Simulation summary

According to DFT (r2SCAN), Sr$_2$RuFeO$_6$ (C2/m) (+0.5% uniaxial strain along [100]) has a magnetic moment per atom of 0.80 Bohr magnetons per atom.

At the DFT (LDA) level, Ti$_2$Pt$_2$S$_3$Se$_5$ (Pm) shows a heat of formation of -0.83 eV per atom.

At the MS0 level, Ga2Al3N3P2 (R3m) shows a N(E) within ~0.2 eV of E$_F$ of 0.043 states/eV per atom.

According to PBEsol+DMFT, MgNbCo$_2$ (Fm$\bar{3}$m) has a long-time d-shell moment in the paramagnet (maximum over sites) of 0.428 μB, an instantaneous d-shell moment (maximum over sites) of 1.758 μB and a quasiparticle mass renormalization of 1.781.

According to MACE-MPA-0 (machine-learned potential), LaTlS$_2$ (R$\bar{3}$m) has a bulk modulus of 39 GPa.

At the PBEsol+DMFT level, Fe$_6$TlSn (P4/mmm) shows a long-time d-shell moment in the paramagnet (maximum over sites) of 2.475 μB and an instantaneous d-shell moment (maximum over sites) of 2.701 μB.

According to PET-OMat-S (machine-learned potential), Sc$_3$Zr$_3$MnSb$_2$ (P$\bar{6}$2m) has an elastic tensor component C$_{44}$ of 53.43 GPa, a ν$_{VRH}$ of 0.306, a polycrystalline longitudinal sound velocity of 4.742 km/s, a transverse sound velocity v$_t$ of the polycrystalline aggregate of 2.507 km/s and a Debye temperature from elastic wave velocities of 298.0 K.

At the hybrid DFT (HSE06) level, Sn$_6$GeC$_5$ (P3m1) shows a calculated band gap of 0.00 eV.

According to optB86b-vdW+U, α-PbO2-type silicon(IV) oxide has a mean atomic volume of 7.8 Å³/atom. Experiment gives SiO2 (P3221) a volume of 12.54 Å³/atom (diffraction).

At the hybrid DFT (HSE06) level, cubic lanthanum iron oxide (Pm$\bar{3}$m) (remark: doubtful: it includes the strain energy of another functional's geometry) shows a heat of formation of -2.60 eV per atom. Experiment gives LaFeO3 (Pnma) a formation enthalpy of -1374 kJ/mol (298 K).

According to hybrid DFT (HSE06), Tl2VSCl5 (I4mm) has a conduction-band effective mass of 1.91 m0.

According to TM, AuCu5 (Pmmn) has a N(E) within ~0.4 eV of E$_F$ of 0.305 states/eV per atom.

According to DFT-PBEsol, kesterite Cu2ZnSiS4 (I-4) has a conduction-band effective mass of 0.21 m0.

At the DFT (r2SCAN) level, CuAg$_2$Sn$_4$ (C2/m) shows a heat of formation of 0.09 eV per atom.

At the DFT-PBEsol level, rock-salt yttrium monoselenide (at 3 GPa) shows a N(E) within ~0.2 eV of E$_F$ of 0.471 states/eV per atom and an average v$_F$ of 8.797 10⁵ m/s.

According to hybrid DFT (HSE06), aluminum orthoarsenate (C222$_1$) (-1% biaxial strain in the (001) plane) has a calculated band gap of 6.22 eV.

According to DFT (r2SCAN), MgPd$_6$Al (P4/mmm) has a heat of formation of -0.54 eV per atom.

According to TASK, Sc$_2$InSbO$_6$ (R3) has a conduction-band effective mass of 1.87 m0.

At the AM05 level, Ba3PtPd8 (R-3m) (remark: doubtful: it includes the strain energy of another functional's geometry) shows a heat of formation of -0.46 eV per atom.

According to r2SCAN+D3(BJ), ordered WS$_{0.75}$Se$_{1.25}$ (Pm) (+1.6% biaxial strain in the (001) plane) has a conduction-band effective mass of 0.45 m0.

According to SevenNet-0 (machine-learned potential), Y$_2$FeNiGe$_4$ (Amm2) (remark: without LO-TO splitting) has an ω$_{max}$(Γ) of 297 cm^-1.

At the DFT (LDA) level, TiNbAlC (P-3m1) shows a N(E) within ~0.2 eV of E$_F$ of 0.298 states/eV per atom.

At the hybrid DFT (HSE06) level, LaBi2O4Cl (P4/mmm) (+1% biaxial strain in the (001) plane) shows a photon energy at which the absorption coefficient reaches 10 μm⁻¹ of 4.022 eV, a power reflection coefficient at 589 nm of 15.65 %, an index of refraction at 589 nm of 2.309, an imaginary part of the refractive index at 589 nm of 0.000, an index of refraction at 193 nm of 2.761 and an imaginary part of the refractive index at 193 nm of 1.295.

According to PBE0, KNaCdSnS4 (C2) (remark: doubtful: it includes the strain energy of another functional's geometry) has an energy measured from that of the I$\bar{4}$ ordering with an unlike-pair fraction of 100% of 99.80 meV/atom.

According to DFT (r2SCAN), Ti$_3$MoPd$_2$ (P$\bar{3}$m1) has a N(E) within ~0.4 eV of E$_F$ of 0.924 states/eV per atom.

According to GFN1-xTB (tight binding), HfPd8 (I4/mmm) (+3% uniaxial strain along [001], other dimensions held) has a strain energy E$_s$ of 7.355 meV/atom and an applied uniaxial stress (σ > 0 for tension) of 4.371 GPa.

According to rev-vdW-DF2, SnIn$_4$Te$_7$ (P$\bar{3}$m1) has a N(E) within ~0.4 eV of E$_F$ of 0.393 states/eV per atom.

At the DFT-PBEsol level, Nb$_3$Ru$_5$Ni$_4$ (Pmmm) shows a mean atomic volume of 13.2 Å³/atom.

According to hybrid DFT (HSE06), Fe$_3$CoNi$_8$ (Cmmm) has a heat of formation of -0.26 eV per atom.

According to SG4, Rb$_2$AsGeH (P2$_1$/m) has a bulk modulus of 21 GPa.

At the SevenNet-l3i5 (machine-learned potential) level, NbNi$_7$ (P$\bar{6}$m2) shows a heat of formation of -0.15 eV per atom.

According to r2SCAN+D3(BJ), Ti$_2$PtS$_6$ (P$\bar{3}$m1) has a theoretical density of 4.659 g/cm^3, a mean NN distance of 2.409 Å, an a-axis lattice constant of 3.456 Å, a cell parameter along the c axis of 16.64 Å and a mean distance d$_{avg}$ of the 6 nearest atoms from the Ti site of 2.429 Å.